Relaxed structures from a DFT study of interstitial Ni in Dy2O3 (Ia-3)

They can include metastable forms and reference structures, such as a clean host or a free molecule. Learned potentials proposed many of the starting structures, and made any amorphous part.

A periodic cell (Dy32NiO48, charge +2, net moment 2 μB), relaxed in DD-RSH-CAM with forces of up to 0.12 eV/Å left:
81
Lattice="0 0 -10.5989 0 10.5989 0 10.5989 0 0" pbc="T T T"
Dy 0.027 5.287 -10.58
O 3.816 1.373 -9.572
O 6.776 3.928 -9.601
O 1.523 6.664 -9.54
O 8.963 9.176 -9.394
O 4.22 9.084 -9.251
O 9.543 1.504 -9.232
O 1.065 3.793 -9.22
O 6.52 6.936 -9.19
O 6.662 1.08 -9.1
O 3.942 4.281 -9.126
O 1.372 9.585 -9.136
O 9.193 6.501 -8.959
Dy 5.273 2.656 -8.305
Dy 0.161 7.963 -8.266
Dy 2.992 0.019 -7.975
Dy 7.649 5.138 -7.979
Ni 7.958 7.941 -7.956
Dy 8.267 0.144 -7.933
Dy 2.326 5.264 -7.937
Dy 0.047 2.625 -7.607
Dy 5.157 7.918 -7.647
O 6.724 9.379 -6.953
O 1.376 1 -6.785
O 9.255 4.202 -6.811
O 3.946 6.297 -6.775
O 4.253 1.49 -6.691
O 6.374 3.778 -6.679
O 1.098 6.797 -6.661
O 9.398 8.946 -6.722
O 6.955 6.706 -6.517
O 3.796 9.217 -6.372
O 9.141 1.354 -6.311
O 1.502 3.909 -6.34
Dy 2.655 2.294 -5.306
Dy 7.976 2.973 -5.28
Dy 0.006 5.295 -5.31
Dy 5.333 5.273 -5.302
Dy 2.674 7.59 -5.271
Dy 0.014 10.563 -5.286
Dy 5.292 10.596 -5.332
Dy 7.936 8.251 -5.155
O 6.789 1.358 -4.296
O 3.843 3.924 -4.283
O 1.51 9.205 -4.251
O 9.102 6.645 -4.218
O 1.033 1.458 -3.939
O 9.574 3.798 -3.925
O 4.299 6.771 -3.939
O 6.314 9.122 -3.944
O 3.941 1.014 -3.84
O 6.694 4.237 -3.808
O 1.392 6.325 -3.813
O 9.235 9.524 -3.793
Dy 5.308 2.636 -3.005
Dy 0.036 7.922 -2.99
Dy 7.609 0.028 -2.672
Dy 3.007 5.289 -2.661
Dy 2.31 10.592 -2.651
Dy 8.309 5.255 -2.641
Dy 0.01 2.646 -2.309
Dy 5.282 7.96 -2.323
O 9.223 1.046 -1.505
O 1.376 4.268 -1.473
O 6.682 6.357 -1.519
O 3.926 9.556 -1.501
O 6.342 1.485 -1.388
O 4.285 3.825 -1.374
O 9.603 6.76 -1.37
O 1.019 9.11 -1.373
O 3.808 6.677 -1.062
O 6.815 9.236 -1.096
O 1.475 1.359 -1.03
O 9.128 3.924 -1.016
Dy 7.982 7.631 -0.157
Dy 10.584 0.01 -0.011
Dy 7.94 2.307 -0.033
Dy 2.663 2.989 -0.007
Dy 5.304 5.317 -0.025
Dy 2.644 8.291 -0.042
Dy 5.312 10.586 -0.003

A periodic cell (Dy32NiO48, charge +1, net moment 1 μB), relaxed in DD-RSH-CAM with forces of up to 0.14 eV/Å left:
81
Lattice="0 0 -10.5989 0 10.5989 0 10.5989 0 0" pbc="T T T"
Dy 7.923 2.286 -10.581
Dy 5.295 5.297 -10.577
Dy 10.554 5.278 -10.556
Dy 7.939 7.613 -10.584
Dy 2.648 8.28 -10.592
Dy 5.29 10.588 -10.586
Dy 10.595 10.574 -10.564
O 3.79 1.369 -9.55
O 6.779 3.913 -9.551
O 1.481 6.653 -9.566
O 9.093 9.218 -9.535
O 9.543 1.485 -9.221
O 1.054 3.788 -9.246
O 6.343 6.789 -9.217
O 4.247 9.094 -9.216
O 6.656 1.031 -9.084
O 3.926 4.236 -9.104
O 9.222 6.329 -9.077
O 1.373 9.544 -9.089
Dy 5.291 2.632 -8.275
Dy 10.597 7.96 -8.305
Dy 2.336 5.3 -7.975
Dy 7.578 5.285 -7.964
Dy 2.991 10.596 -7.939
Dy 8.277 10.592 -7.932
Dy 0.008 2.619 -7.626
Dy 5.305 7.954 -7.603
O 1.371 1.048 -6.791
O 9.212 4.229 -6.832
O 3.938 6.343 -6.801
O 6.672 9.545 -6.777
O 4.23 1.504 -6.657
O 6.364 3.776 -6.662
O 1.076 6.83 -6.696
O 9.547 9.077 -6.664
O 1.479 3.952 -6.37
O 9.107 1.371 -6.339
O 6.811 6.655 -6.341
O 3.808 9.227 -6.335
Dy 10.539 5.362 -5.532
Dy 5.297 0.009 -5.3
Dy 2.625 2.324 -5.282
Dy 7.961 2.986 -5.287
Dy 5.304 5.283 -5.319
Dy 2.675 7.619 -5.295
Dy 7.939 8.282 -5.29
Dy 0 10.585 -5.313
O 6.803 1.376 -4.25
O 3.82 3.923 -4.261
O 9.141 6.643 -4.234
O 1.495 9.226 -4.25
O 1.022 1.47 -3.917
O 9.607 3.854 -3.883
O 4.282 6.786 -3.928
O 6.336 9.1 -3.922
O 3.917 1.049 -3.803
O 6.674 4.241 -3.806
O 1.408 6.417 -3.764
O 9.212 9.562 -3.805
Dy 5.3 2.631 -2.995
Ni 0.323 5.057 -2.982
Dy 10.578 8.015 -2.967
Dy 3.095 5.302 -2.65
Dy 8.209 5.305 -2.616
Dy 2.318 10.588 -2.648
Dy 7.58 10.583 -2.645
Dy 10.558 2.501 -2.269
Dy 5.295 7.964 -2.297
O 9.195 0.98 -1.46
O 1.35 4.235 -1.543
O 6.647 6.354 -1.477
O 3.92 9.549 -1.487
O 6.329 1.485 -1.367
O 4.257 3.804 -1.372
O 9.541 6.791 -1.362
O 1.044 9.107 -1.355
O 1.483 1.354 -1.034
O 9.076 3.897 -1.05
O 3.813 6.67 -1.034
O 6.786 9.218 -1.035
Dy 2.658 2.969 -0.004

A periodic cell (Dy32NiO48, charge +4), relaxed in HSE06 with forces of up to 0.11 eV/Å left:
81
Lattice="0 0 -10.5989 0 10.5989 0 10.5989 0 0" pbc="T T T"
Dy 2.663 2.982 -10.596
O 3.808 1.38 -9.566
O 6.768 3.961 -9.618
O 1.464 6.672 -9.523
O 4.189 9.074 -9.262
O 9.525 1.473 -9.23
O 1.051 3.784 -9.225
O 8.775 9.107 -9.227
O 6.635 1.111 -9.082
O 3.929 4.306 -9.13
O 6.667 7.125 -9.101
O 1.341 9.62 -9.134
O 9.098 6.676 -8.758
Dy 5.249 2.68 -8.295
Dy 0.215 7.99 -8.207
Dy 2.989 0.034 -7.971
Dy 7.668 5.091 -7.978
Dy 8.216 0.213 -7.908
Dy 2.306 5.264 -7.93
Ni 7.944 7.956 -7.943
Dy 5.089 7.917 -7.67
Dy 0.048 2.615 -7.604
O 6.772 9.259 -7.077
O 1.368 0.988 -6.772
O 9.261 4.193 -6.823
O 3.957 6.276 -6.768
O 9.238 8.799 -6.785
O 4.25 1.507 -6.683
O 6.369 3.822 -6.668
O 7.106 6.795 -6.653
O 1.108 6.819 -6.63
O 3.813 9.228 -6.372
O 9.136 1.346 -6.279
O 1.492 3.913 -6.337
Dy 5.239 0.026 -5.284
Dy 2.642 2.302 -5.307
Dy 7.97 2.987 -5.265
Dy 5.26 5.218 -5.26
Dy -0.001 5.296 -5.297
Dy 0.033 0.032 -5.221
Dy 2.685 7.603 -5.249
Dy 7.916 8.224 -5.087
O 6.775 1.367 -4.311
O 3.822 3.919 -4.273
O 9.078 6.633 -4.186
O 1.509 9.216 -4.248
O 6.28 9.129 -3.953
O 1.031 1.472 -3.927
O 9.56 3.805 -3.914
O 4.308 6.768 -3.928
O 3.93 1.018 -3.833
O 6.677 4.247 -3.786
O 1.384 6.332 -3.806
O 9.23 9.523 -3.817
Dy 5.303 2.628 -2.996
Dy 0.036 7.925 -2.986
Dy 7.602 0.049 -2.685
Dy 2.99 5.298 -2.665
Dy 8.292 5.25 -2.613
Dy 2.315 10.591 -2.645
Dy 10.595 2.654 -2.317
Dy 5.264 7.97 -2.31
O 9.22 1.05 -1.512
O 1.377 4.264 -1.482
O 6.668 6.373 -1.471
O 3.914 9.558 -1.491
O 6.336 1.492 -1.383
O 4.269 3.814 -1.38
O 0.993 9.126 -1.369
O 9.619 6.766 -1.335
O 3.784 6.671 -1.051
O 6.822 9.263 -1.11
O 1.483 1.374 -1.036
O 9.133 3.928 -0.993
Dy 7.982 7.681 -0.209
Dy 5.259 5.252 -0.087
Dy 0.044 0.085 -0.042
Dy 7.929 2.312 -0.035
Dy 0.088 5.255 -0.047
Dy 2.615 8.292 -0.048
Dy 5.299 10.595 0

A periodic cell (Dy32NiO48), relaxed in HSE06 with forces of up to 0.19 eV/Å left:
81
Lattice="0 0 -10.5989 0 10.5989 0 10.5989 0 0" pbc="T T T"
Dy 2.627 2.975 -10.589
O 3.845 1.384 -9.588
O 6.778 3.931 -9.56
O 1.482 6.645 -9.564
O 9.05 9.214 -9.57
O 9.501 1.539 -9.252
O 1.027 3.808 -9.228
O 6.321 6.79 -9.231
O 4.263 9.09 -9.237
O 1.317 9.426 -9.217
O 6.655 1.036 -9.103
O 3.914 4.252 -9.1
O 9.195 6.31 -9.117
Dy 5.307 2.667 -8.304
Dy 10.543 7.895 -8.284
Ni 0.82 0.001 -7.95
Dy 7.576 5.301 -7.95
Dy 8.288 10.597 -7.95
Dy 3.211 0.001 -7.949
Dy 2.297 5.299 -7.95
Dy 10.543 2.705 -7.617
Dy 5.309 7.933 -7.597
O 9.194 4.288 -6.783
O 3.914 6.348 -6.801
O 6.654 9.565 -6.796
O 1.315 1.174 -6.682
O 4.265 1.509 -6.662
O 6.322 3.808 -6.669
O 1.027 6.792 -6.672
O 9.502 9.061 -6.648
O 9.048 1.386 -6.332
O 1.481 3.956 -6.335
O 6.777 6.667 -6.339
O 3.846 9.215 -6.312
Dy 5.311 0.004 -5.27
Dy 10.54 0.012 -5.255
Dy 2.627 2.328 -5.279
Dy 7.926 3.006 -5.289
Dy 5.271 5.301 -5.297
Dy 10.586 5.307 -5.291
Dy 2.626 7.625 -5.309
Dy 7.926 8.279 -5.292
O 1.472 9.238 -4.262
O 6.788 1.381 -4.242
O 3.784 3.937 -4.247
O 9.078 6.667 -4.25
O 1.032 1.502 -3.901
O 9.54 3.803 -3.927
O 4.233 6.803 -3.936
O 6.324 9.104 -3.922
O 3.916 1.056 -3.796
O 6.644 4.267 -3.797
O 1.359 6.348 -3.801
O 9.201 9.544 -3.78
Dy 5.283 2.659 -2.984
Dy 10.584 7.942 -2.994
Dy 2.294 -0.001 -2.651
Dy 7.588 0.002 -2.651
Dy 2.971 5.301 -2.649
Dy 8.272 5.298 -2.65
Dy 10.581 2.656 -2.307
Dy 5.279 7.941 -2.317
O 9.201 1.054 -1.52
O 1.359 4.25 -1.501
O 6.645 6.335 -1.505
O 3.917 9.546 -1.503
O 6.323 1.495 -1.378
O 4.233 3.795 -1.367
O 9.538 6.797 -1.374
O 1.03 9.098 -1.4
O 3.785 6.661 -1.052
O 6.789 9.218 -1.061
O 1.473 1.362 -1.04
O 9.08 3.933 -1.049
Dy 7.925 2.32 -0.011
Dy 5.272 5.296 -0.005
Dy 10.589 5.294 -0.011
Dy 7.924 7.593 -0.009
Dy 2.627 8.27 -0.026
Dy 5.313 10.595 -0.029
Dy 10.541 10.589 -0.046

A periodic cell (Dy32NiO48, charge +2, net moment 2 μB), relaxed in HSE06:
81
Lattice="0 0 -10.5989 0 10.5989 0 10.5989 0 0" pbc="T T T"
Dy 7.976 2.29 -10.572
Dy 5.318 5.27 -10.585
Dy 2.678 8.276 -10.581
Dy 0.03 10.569 -10.597
Dy 2.637 2.949 -10.455
O 6.811 3.905 -9.553
O 1.494 6.657 -9.599
O 9.136 9.222 -9.586
O 3.803 1.341 -9.522
O 9.602 1.476 -9.239
O 1.012 3.82 -9.247
O 6.329 6.762 -9.237
O 4.276 9.093 -9.222
O 6.693 1.024 -9.109
O 3.939 4.228 -9.094
O 9.24 6.311 -9.133
O 1.395 9.539 -9.103
Dy 5.334 2.622 -8.291
Dy 0.006 7.936 -8.309
Dy 2.308 5.324 -7.974
Dy 7.606 5.295 -7.952
Dy 8.311 10.587 -7.96
Dy 3.01 10.557 -7.938
Dy 10.583 2.66 -7.621
Dy 5.312 7.945 -7.603
O 1.379 1.054 -6.817
O 9.225 4.258 -6.803
O 3.923 6.343 -6.809
O 6.677 9.57 -6.778
O 4.307 1.462 -6.665
O 6.315 3.807 -6.673
O 1.042 6.788 -6.69
O 9.588 9.118 -6.674
O 9.106 1.377 -6.358
O 1.515 3.941 -6.39
O 6.781 6.659 -6.326
O 3.825 9.224 -6.313
Dy 2.681 2.334 -5.456
Dy 0 0.012 -5.327
Dy 7.941 2.993 -5.34
Dy 0.007 5.294 -5.309
Dy 5.288 5.312 -5.315
Dy 2.64 7.605 -5.331
Dy 7.963 8.293 -5.31
Dy 5.33 10.581 -5.286
O 9.111 6.674 -4.273
O 1.481 9.231 -4.304
O 6.82 1.362 -4.243
O 3.67 3.878 -4.099
O 9.525 3.785 -3.957
O 1.216 1.63 -3.894
O 4.247 6.802 -3.936
O 6.361 9.088 -3.921
O 6.668 4.289 -3.835
O 1.359 6.374 -3.8
O 9.242 9.583 -3.822
O 3.897 1.198 -3.667
Dy 5.459 2.663 -2.964
Dy 10.575 7.959 -3.008
Ni 2.659 2.641 -2.656
Dy 8.293 5.316 -2.675
Dy 2.351 10.44 -2.678
Dy 2.967 5.441 -2.635
Dy 7.623 10.565 -2.637
Dy 10.457 2.619 -2.349
Dy 5.342 7.923 -2.305
O 1.422 4.084 -1.646
O 9.249 0.993 -1.478
O 6.676 6.298 -1.491
O 3.959 9.507 -1.513
O 6.392 1.498 -1.356
O 4.102 3.652 -1.419
O 9.556 6.793 -1.393
O 1.071 9.079 -1.377
O 1.649 1.404 -1.214
O 9.097 3.921 -1.069
O 3.837 6.65 -1.008
O 6.806 9.207 -1.04
Dy 10.587 5.3 -0.027
Dy 7.954 7.588 -0.003
Dy 5.311 10.587 -0.004

A periodic cell (Dy32NiO48, charge +4), relaxed in DD-RSH-CAM:
81
Lattice="0 0 -10.5989 0 10.5989 0 10.5989 0 0" pbc="T T T"
Dy 2.66 2.985 -10.594
Dy 5.302 10.595 -10.596
O 3.812 1.384 -9.56
O 6.763 3.962 -9.619
O 1.47 6.665 -9.521
O 4.18 9.081 -9.262
O 9.523 1.47 -9.23
O 1.054 3.788 -9.218
O 8.75 9.091 -9.217
O 6.635 1.118 -9.081
O 3.93 4.303 -9.132
O 6.68 7.146 -9.091
O 1.335 9.618 -9.133
O 9.091 6.679 -8.749
Dy 5.25 2.686 -8.291
Dy 0.21 7.98 -8.212
Dy 2.984 0.037 -7.971
Dy 7.684 5.087 -7.98
Dy 8.213 0.21 -7.917
Dy 2.316 5.26 -7.926
Ni 7.949 7.948 -7.948
Dy 5.088 7.917 -7.685
Dy 0.049 2.611 -7.605
O 6.806 9.217 -7.147
O 1.369 0.993 -6.765
O 9.262 4.179 -6.815
O 3.964 6.278 -6.764
O 9.217 8.75 -6.806
O 4.245 1.509 -6.678
O 6.375 3.827 -6.666
O 7.147 6.805 -6.679
O 1.119 6.814 -6.635
O 3.828 9.23 -6.375
O 9.134 1.335 -6.278
O 1.487 3.914 -6.337
Dy 5.217 0.041 -5.26
Dy 2.638 2.313 -5.303
Dy 7.97 2.984 -5.263
Dy 5.26 5.215 -5.258
Dy 10.596 5.301 -5.301
Dy 2.687 7.604 -5.251
Dy 0.041 0.038 -5.216
Dy 7.917 8.212 -5.088
O 6.767 1.369 -4.303
O 3.822 3.922 -4.266
O 9.082 6.635 -4.18
O 1.511 9.217 -4.245
O 6.278 9.133 -3.963
O 1.033 1.475 -3.922
O 9.559 3.809 -3.914
O 4.305 6.766 -3.929
O 3.921 1.031 -3.823
O 6.679 4.244 -3.787
O 1.384 6.338 -3.811
O 9.231 9.521 -3.828
Dy 5.301 2.636 -2.987
Dy 0.035 7.926 -2.983
Dy 7.606 0.045 -2.686
Dy 2.985 5.302 -2.662
Dy 8.293 5.252 -2.612
Dy 2.312 10.594 -2.637
Dy 10.596 2.661 -2.312
Dy 5.263 7.969 -2.314
O 9.219 1.053 -1.512
O 1.377 4.266 -1.476
O 6.666 6.374 -1.47
O 3.914 9.558 -1.487
O 6.338 1.487 -1.385
O 4.266 3.822 -1.376
O 0.994 9.13 -1.369
O 9.618 6.763 -1.334
O 3.787 6.678 -1.054
O 6.815 9.261 -1.118
O 1.476 1.376 -1.032
O 9.13 3.928 -0.995
Dy 7.98 7.684 -0.211
Dy 5.257 5.26 -0.083
Dy 0.038 0.082 -0.041
Dy 7.928 2.312 -0.035
Dy 0.082 5.257 -0.039
Dy 2.611 8.291 -0.047

A periodic cell (Dy32NiO48, charge +4), relaxed in DD-RSH-CAM with forces of up to 0.21 eV/Å left:
81
Lattice="0 0 -10.5989 0 10.5989 0 10.5989 0 0" pbc="T T T"
O 3.789 1.383 -9.57
O 6.745 3.915 -9.603
O 1.501 6.673 -9.553
O 9.516 1.46 -9.254
O 4.248 9.085 -9.262
O 1.046 3.799 -9.241
O 1.402 9.633 -9.173
O 6.635 1.082 -9.111
O 3.929 4.299 -9.126
O 6.662 6.925 -9.132
O 8.956 8.986 -9.146
O 9.275 6.395 -8.734
Dy 5.227 2.656 -8.314
Dy 0.301 8.013 -8.298
Dy 2.998 0.033 -7.957
Dy 8.191 0.192 -7.971
Dy 7.526 5.06 -7.922
Dy 2.318 5.266 -7.935
Ni 7.958 7.849 -7.842
Dy 0.027 2.628 -7.629
Dy 5.157 7.929 -7.64
O 9.231 4.227 -6.851
O 6.825 9.329 -6.901
O 1.35 0.999 -6.786
O 3.931 6.317 -6.786
O 4.237 1.5 -6.694
O 6.32 3.744 -6.652
O 1.073 6.836 -6.656
O 9.44 8.758 -6.634
O 6.912 6.67 -6.456
O 1.468 3.921 -6.357
O 3.831 9.226 -6.377
O 9.096 1.332 -6.339
Dy 5.267 0.04 -5.306
Dy 2.65 2.33 -5.316
Dy 7.956 2.978 -5.268
Dy 5.293 5.275 -5.286
Dy 10.587 5.305 -5.304
Dy 2.666 7.62 -5.267
Dy 0.016 0.074 -5.214
Dy 7.808 8.207 -5.03
O 6.782 1.381 -4.293
O 3.812 3.936 -4.273
O 1.476 9.237 -4.266
O 9.085 6.652 -4.183
O 1.039 1.499 -3.937
O 9.552 3.811 -3.932
O 4.288 6.793 -3.939
O 6.256 9.165 -3.898
O 3.929 1.038 -3.847
O 6.681 4.258 -3.796
O 1.372 6.355 -3.817
O 9.195 9.526 -3.839
Dy 5.289 2.659 -3.008
Dy 0.017 7.946 -2.988
Dy 2.321 0.008 -2.672
Dy 7.599 0.07 -2.677
Dy 2.991 5.306 -2.681
Dy 8.285 5.268 -2.625
Dy 0.003 2.673 -2.331
Dy 5.239 7.971 -2.318
O 9.232 1.06 -1.523
O 1.382 4.269 -1.501
O 6.665 6.398 -1.498
O 3.912 9.571 -1.505
O 6.339 1.513 -1.395
O 4.276 3.841 -1.377
O 1.018 9.131 -1.38
O 9.581 6.811 -1.295
O 1.491 1.385 -1.057
O 3.799 6.678 -1.061
O 6.806 9.286 -1.082
O 9.129 3.939 -1.02
Dy 7.912 7.715 -0.201
Dy 0.062 0.087 -0.063
Dy 7.933 2.328 -0.053
Dy 0.084 5.26 -0.068
Dy 2.662 8.304 -0.066
Dy 5.269 0.034 -0.033
Dy 2.667 3.003 -0.016
Dy 5.28 5.295 -0.049

A periodic cell (Dy32NiO48), relaxed in DD-RSH-CAM:
81
Lattice="0 0 -10.5989 0 10.5989 0 10.5989 0 0" pbc="T T T"
Dy 2.623 2.97 -10.588
O 3.863 1.386 -9.588
O 6.774 3.94 -9.56
O 1.472 6.65 -9.56
O 9.059 9.219 -9.559
O 9.47 1.55 -9.258
O 1.027 3.814 -9.231
O 6.329 6.787 -9.229
O 4.278 9.082 -9.246
O 1.306 9.427 -9.211
O 6.647 1.038 -9.11
O 3.91 4.252 -9.102
O 9.195 6.317 -9.118
Dy 5.314 2.677 -8.304
Dy 10.538 7.895 -8.268
Ni 0.907 0.002 -7.951
Dy 2.292 5.301 -7.95
Dy 7.585 5.299 -7.95
Dy 3.281 0 -7.95
Dy 8.277 0.002 -7.95
Dy 10.536 2.705 -7.632
Dy 5.312 7.922 -7.596
O 9.196 4.283 -6.78
O 3.911 6.346 -6.797
O 6.647 9.56 -6.791
O 1.307 1.174 -6.689
O 4.275 1.518 -6.654
O 6.328 3.813 -6.67
O 1.026 6.785 -6.668
O 9.468 9.049 -6.643
O 9.06 1.38 -6.339
O 1.473 3.949 -6.341
O 6.774 6.66 -6.341
O 3.863 9.214 -6.311
Dy 5.316 0.007 -5.26
Dy 2.622 2.327 -5.279
Dy 7.927 3.003 -5.294
Dy 5.271 5.3 -5.295
Dy 10.585 5.306 -5.289
Dy 2.623 7.628 -5.314
Dy 7.915 8.269 -5.282
Dy 10.539 10.59 -5.259
O 1.47 9.233 -4.253
O 6.79 1.385 -4.237
O 3.783 3.935 -4.248
O 9.081 6.664 -4.245
O 1.024 1.493 -3.907
O 9.535 3.803 -3.927
O 4.228 6.801 -3.935
O 6.323 9.108 -3.914
O 3.912 1.056 -3.799
O 6.644 4.26 -3.799
O 1.36 6.352 -3.803
O 9.196 9.539 -3.782
Dy 5.275 2.658 -2.984
Dy 10.58 7.943 -2.992
Dy 2.29 0.002 -2.65
Dy 7.591 -0.001 -2.65
Dy 2.969 5.298 -2.651
Dy 8.266 5.301 -2.651
Dy 10.582 2.657 -2.309
Dy 5.278 7.941 -2.317
O 9.196 1.062 -1.52
O 1.359 4.249 -1.497
O 6.644 6.339 -1.5
O 3.911 9.541 -1.503
O 6.324 1.493 -1.387
O 4.228 3.8 -1.366
O 9.536 6.795 -1.374
O 1.025 9.105 -1.394
O 9.08 3.935 -1.058
O 3.781 6.665 -1.055
O 6.79 9.215 -1.063
O 1.469 1.365 -1.047
Dy 10.538 0.008 -0.043
Dy 7.915 2.33 -0.016
Dy 5.269 5.301 -0.004
Dy 10.583 5.293 -0.011
Dy 7.928 7.597 -0.009
Dy 2.624 8.273 -0.02
Dy 5.315 10.594 -0.043

A periodic cell (Dy32NiO48), relaxed in DD-RSH-CAM with forces of up to 0.11 eV/Å left:
81
Lattice="0 0 -10.5989 0 10.5989 0 10.5989 0 0" pbc="T T T"
Dy 2.617 2.968 -10.584
O 3.854 1.383 -9.583
O 6.776 3.933 -9.557
O 1.481 6.647 -9.564
O 9.059 9.217 -9.56
O 9.484 1.543 -9.252
O 1.024 3.819 -9.227
O 6.325 6.788 -9.229
O 4.269 9.091 -9.236
O 1.316 9.416 -9.228
O 6.652 1.039 -9.108
O 3.911 4.249 -9.101
O 9.193 6.313 -9.119
Dy 5.311 2.673 -8.305
Dy 10.542 7.887 -8.277
Dy 3.244 0 -7.951
Dy 2.297 5.3 -7.95
Dy 7.58 5.299 -7.95
Ni 0.834 0.001 -7.95
Dy 8.272 0 -7.95
Dy 10.542 2.712 -7.623
Dy 5.31 7.926 -7.595
O 9.193 4.287 -6.781
O 3.911 6.349 -6.799
O 6.651 9.559 -6.793
O 1.315 1.184 -6.671
O 4.267 1.508 -6.665
O 6.325 3.812 -6.671
O 1.023 6.781 -6.673
O 9.485 9.056 -6.648
O 9.058 1.382 -6.339
O 1.481 3.953 -6.337
O 6.776 6.667 -6.343
O 3.853 9.216 -6.317
Dy 5.314 0.004 -5.264
Dy 2.631 2.332 -5.272
Dy 7.927 3.002 -5.295
Dy 5.27 5.303 -5.295
Dy 10.587 5.302 -5.288
Dy 2.618 7.631 -5.316
Dy 7.921 8.274 -5.285
Dy 10.538 0.003 -5.244
O 6.789 1.383 -4.239
O 3.788 3.938 -4.244
O 9.081 6.666 -4.248
O 1.469 9.234 -4.249
O 1.034 1.5 -3.9
O 9.534 3.804 -3.926
O 4.227 6.805 -3.936
O 6.325 9.107 -3.919
O 3.918 1.058 -3.796
O 6.647 4.262 -3.801
O 1.36 6.351 -3.802
O 9.196 9.535 -3.778
Dy 5.282 2.66 -2.983
Dy 10.582 7.94 -2.991
Dy 2.296 0.001 -2.651
Dy 7.59 0 -2.65
Dy 2.97 5.299 -2.65
Dy 8.269 5.3 -2.651
Dy 10.582 2.66 -2.31
Dy 5.282 7.939 -2.319
O 9.196 1.064 -1.523
O 1.359 4.249 -1.498
O 6.647 6.338 -1.5
O 3.918 9.541 -1.505
O 6.325 1.493 -1.382
O 4.227 3.794 -1.365
O 9.534 6.795 -1.375
O 1.034 9.099 -1.401
O 1.469 1.365 -1.052
O 9.081 3.934 -1.054
O 3.788 6.661 -1.058
O 6.789 9.217 -1.062
Dy 10.538 10.596 -0.056
Dy 7.921 2.326 -0.015
Dy 5.27 5.297 -0.005
Dy 10.587 5.297 -0.012
Dy 7.928 7.598 -0.007
Dy 2.631 8.268 -0.028
Dy 5.313 10.596 -0.037

A periodic cell (Dy32NiO48, charge +2, net moment 2 μB), relaxed in DD-RSH-CAM:
81
Lattice="0 0 -10.5989 0 10.5989 0 10.5989 0 0" pbc="T T T"
Dy 7.976 2.29 -10.569
Dy 5.316 5.27 -10.584
Dy 2.679 8.275 -10.579
Dy 2.638 2.949 -10.452
O 6.808 3.905 -9.552
O 1.491 6.658 -9.599
O 9.139 9.221 -9.581
O 3.805 1.342 -9.518
O 9.601 1.473 -9.239
O 1.014 3.822 -9.246
O 6.333 6.761 -9.236
O 4.275 9.096 -9.221
O 6.693 1.026 -9.111
O 3.938 4.226 -9.095
O 9.239 6.315 -9.136
O 1.396 9.537 -9.107
Dy 5.336 2.621 -8.29
Dy 0.006 7.937 -8.307
Dy 2.308 5.327 -7.974
Dy 7.607 5.295 -7.952
Dy 8.31 10.586 -7.96
Dy 3.01 10.554 -7.938
Dy 10.581 2.661 -7.622
Dy 5.312 7.944 -7.605
O 1.38 1.056 -6.817
O 9.224 4.257 -6.8
O 3.922 6.344 -6.805
O 6.678 9.566 -6.776
O 4.304 1.46 -6.665
O 6.316 3.809 -6.673
O 1.043 6.785 -6.691
O 9.584 9.12 -6.676
O 9.109 1.378 -6.36
O 1.513 3.94 -6.394
O 6.779 6.66 -6.33
O 3.828 9.223 -6.313
Dy 2.68 2.333 -5.46
Dy 0.002 0.013 -5.328
Dy 7.941 2.992 -5.343
Dy 0.007 5.293 -5.309
Dy 5.288 5.312 -5.314
Dy 2.639 7.606 -5.333
Dy 7.962 8.292 -5.31
Dy 5.33 10.583 -5.285
O 9.114 6.675 -4.272
O 1.478 9.231 -4.302
O 6.82 1.362 -4.242
O 3.662 3.876 -4.096
O 9.521 3.787 -3.955
O 1.219 1.637 -3.892
O 4.245 6.802 -3.935
O 6.363 9.092 -3.92
O 6.668 4.287 -3.837
O 1.361 6.378 -3.802
O 9.242 9.583 -3.825
O 3.894 1.202 -3.66
Dy 5.463 2.662 -2.964
Dy 10.572 7.958 -3.007
Ni 2.659 2.641 -2.656
Dy 8.293 5.318 -2.677
Dy 2.351 10.437 -2.678
Dy 2.967 5.444 -2.635
Dy 7.625 10.563 -2.636
Dy 10.454 2.62 -2.349
Dy 5.345 7.923 -2.306
O 1.424 4.081 -1.653
O 9.249 0.996 -1.476
O 6.676 6.298 -1.488
O 3.958 9.503 -1.51
O 6.396 1.496 -1.358
O 4.099 3.645 -1.421
O 9.555 6.789 -1.393
O 1.074 9.079 -1.378
O 1.656 1.406 -1.217
O 9.097 3.92 -1.071
O 3.84 6.65 -1.011
O 6.803 9.206 -1.041
Dy 10.587 5.298 -0.028
Dy 7.955 7.59 -0.003
Dy 0.03 10.569 0
Dy 5.311 10.588 -0.004
